Computed values

Formula & Symmetry & Case & expt. & Functional & Volume [Å³/atom] \\
\hline
ScY$_{2}$S$_{3}$ & P$\bar{3}$m1 & - & - & r2SCAN & 19.9 \\
Pt$_{3}$TiS$_{4}$O$_{16}$ & P1 & - & - & r2SCAN & 12.9 \\
IrSrGe$_{3}$ & I4mm & - & - & r2SCAN & 20.3 \\
Sc5AsS4 & Immm & - & - & r2SCAN+rVV10 & 18.1 \\
LuZrN2 & R-3m & - & - & r2SCAN & 12.5 \\
FeB-type NiY & - & - & volume = 20.34 Å³/atom (diffraction) & r2SCAN & 20.1 \\
BiLa$_{2}$Te & I4$_{1}$/amd & - & - & r2SCAN & 35.6 \\
C$_{2}$H$_{6}$P$_{2}$S$_{6}$ & P2$_{1}$/c & - & - & r2SCAN+rVV10 & 15.7 \\
Ga$_{8}$Mg$_{15}$Ag$_{8}$CaTe$_{32}$ & I$\bar{4}$ & - & - & HSEsol & 31.7 \\
Pd17Se15 & Pm-3m & no spin & Pd17Se15 (Pm-3m): volume = 18.64 Å³/atom (diffraction) & r2SCAN & 19.1 \\
Ta$_{3}$YN$_{6}$ & P2$_{1}$/m & - & - & r2SCAN & 11.1 \\
HgIn3 & P63/mmc & - & - & r2SCAN+rVV10 & 25.3 \\
HgMg$_{3}$Te$_{4}$ & R3m & - & - & r2SCAN+rVV10 & 33.7 \\
W54N & P4/mmm & no spin & - & r2SCAN & 15.8 \\
Au$_{2}$Mn & I4/mmm & - & - & r2SCAN & 16.8 \\
PbSe$_{2}$ & P6$_{3}$mc & - & - & vdW-DF-cx & 26.1 \\